{"formula": "tetragonal InAl2N3", "sg": "I-4m2, No. 119", "case": "at the lattice parameters of GaAl2N3", "xc": "DFT (PBEsol)", "remark": "without LO-TO splitting", "maximum zone-center phonon frequency (no LO-TO splitting) [cm⁻¹]": 802}
{"formula": "zinc-blende TaC", "xc": "r2SCAN meta-GGA", "remark": "without LO-TO splitting", "maximum zone-center phonon frequency (no LO-TO splitting) [cm⁻¹]": 629}
{"formula": "WS2", "case": "ultrathin sheet, -1.5% in-plane biaxial strain", "xc": "PET-OMAD-S (machine-learned potential)", "remark": "without LO-TO splitting", "maximum zone-center phonon frequency (no LO-TO splitting) [cm⁻¹]": 434}
{"formula": "trigonal Mg3Sb2", "sg": "P-3m1, No. 164", "case": "biaxially strained by -3% in the (10-10) plane, cell otherwise fixed", "xc": "DFT (PBEsol)", "remark": "without LO-TO splitting", "maximum zone-center phonon frequency (no LO-TO splitting) [cm⁻¹]": 261}
{"formula": "TiSi", "sg": "Cmmm", "case": "+3.38% shear strain between [010] and [001]", "xc": "DFT-LDA", "remark": "without LO-TO splitting", "maximum zone-center phonon frequency (no LO-TO splitting) [cm⁻¹]": 372}
{"formula": "cubic perovskite KNbO3", "xc": "PET-OMAD-S (machine-learned potential)", "remark": "without LO-TO splitting", "maximum zone-center phonon frequency (no LO-TO splitting) [cm⁻¹]": 472, "experiment": "highest zone-centre phonon 815 cm⁻¹ (cubic, 1180 K, LO3 mode, IR reflectance)"}
{"formula": "hexagonal BAs", "sg": "P63/mmc, No. 194", "xc": "DFT-LDA", "remark": "without LO-TO splitting", "maximum zone-center phonon frequency (no LO-TO splitting) [cm⁻¹]": 847, "experiment": "BAs (zinc blende, F-43m): highest zone-centre phonon 698 cm⁻¹ (single crystal, 294 K, Raman spectroscopy)"}
{"formula": "rhombohedral ScInN2", "sg": "R-3m, No. 166", "case": "+1.5% uniaxial deformation along [0001]", "xc": "DFT (PBE)", "remark": "without LO-TO splitting", "maximum zone-center phonon frequency (no LO-TO splitting) [cm⁻¹]": 557}
{"formula": "α-TiNBr", "case": "-4.5% uniaxial deformation along [001], cell otherwise fixed", "xc": "vdW-DF-C09", "remark": "without LO-TO splitting", "maximum zone-center phonon frequency (no LO-TO splitting) [cm⁻¹]": 661}
{"formula": "YAH (YAlO3)", "xc": "DFT (PBE)", "remark": "without LO-TO splitting", "maximum zone-center phonon frequency (no LO-TO splitting) [cm⁻¹]": 828}
{"formula": "CuPt-ordered In2PAs", "case": "+0.5% uniaxial deformation along [0001]", "xc": "PBE+D3(BJ)", "remark": "without LO-TO splitting", "maximum zone-center phonon frequency (no LO-TO splitting) [cm⁻¹]": 301}
{"formula": "trigonal Al3PAsSb", "sg": "P3m1, No. 156", "case": "under +0.75% shear between [0001] and [11-20]", "xc": "PET-OMAD-S (machine-learned potential)", "remark": "without LO-TO splitting", "maximum zone-center phonon frequency (no LO-TO splitting) [cm⁻¹]": 415}
{"formula": "trigonal Co2NiSn6", "sg": "P-3m1, No. 164", "xc": "PET-OMat-S (machine-learned potential)", "remark": "without LO-TO splitting", "maximum zone-center phonon frequency (no LO-TO splitting) [cm⁻¹]": 195}
{"formula": "hexagonal Pt2SbAs", "sg": "P-6m2, No. 187", "xc": "DFT (PBEsol)", "remark": "without LO-TO splitting", "maximum zone-center phonon frequency (no LO-TO splitting) [cm⁻¹]": 192}
{"formula": "rhombohedral Ba2PCl", "sg": "R-3m, No. 166", "xc": "PET-OMat-S (machine-learned potential)", "remark": "without LO-TO splitting", "maximum zone-center phonon frequency (no LO-TO splitting) [cm⁻¹]": 219}
{"formula": "tetragonal YPaO4", "sg": "I41/amd, No. 141", "case": "+4.5% isotropic strain within the (001) plane", "xc": "DFT (PBEsol)", "remark": "without LO-TO splitting", "maximum zone-center phonon frequency (no LO-TO splitting) [cm⁻¹]": 626}
{"formula": "SnZnO2", "sg": "P3m1", "xc": "PBE+D3(BJ)", "remark": "without LO-TO splitting", "maximum zone-center phonon frequency (no LO-TO splitting) [cm⁻¹]": 480}
{"formula": "trigonal Ti3V3Al2C4", "sg": "P-3m1, No. 164", "xc": "SevenNet-l3i5 (machine-learned potential)", "remark": "without LO-TO splitting", "maximum zone-center phonon frequency (no LO-TO splitting) [cm⁻¹]": 711}
{"formula": "tetragonal Hf2Sn2PI", "sg": "P4mm, No. 99", "xc": "DFT (PBE)", "remark": "without LO-TO splitting", "maximum zone-center phonon frequency (no LO-TO splitting) [cm⁻¹]": 229}
{"formula": "rhombohedral NbCu", "sg": "R-3m, No. 166", "xc": "SevenNet-l3i5 (machine-learned potential)", "remark": "without LO-TO splitting", "maximum zone-center phonon frequency (no LO-TO splitting) [cm⁻¹]": 175}
{"formula": "cubic HfSi", "sg": "Fm-3m, No. 225", "xc": "MACE-MPA-0 (machine-learned potential)", "remark": "without LO-TO splitting", "maximum zone-center phonon frequency (no LO-TO splitting) [cm⁻¹]": 289}
{"formula": "rhombohedral Mg2BVO6", "sg": "R3, No. 146", "xc": "PET-MAD-S 1.6 (machine-learned potential)", "remark": "without LO-TO splitting", "maximum zone-center phonon frequency (no LO-TO splitting) [cm⁻¹]": 1108}
{"formula": "TiN", "case": "+2% uniaxial deformation along [001], cell otherwise fixed", "xc": "PBE+D3(BJ)-ATM", "remark": "without LO-TO splitting", "maximum zone-center phonon frequency (no LO-TO splitting) [cm⁻¹]": 528}
{"formula": "orthorhombic ZrNbCN", "sg": "Pmm2, No. 25", "xc": "PET-OMat-S (machine-learned potential)", "remark": "without LO-TO splitting", "maximum zone-center phonon frequency (no LO-TO splitting) [cm⁻¹]": 567}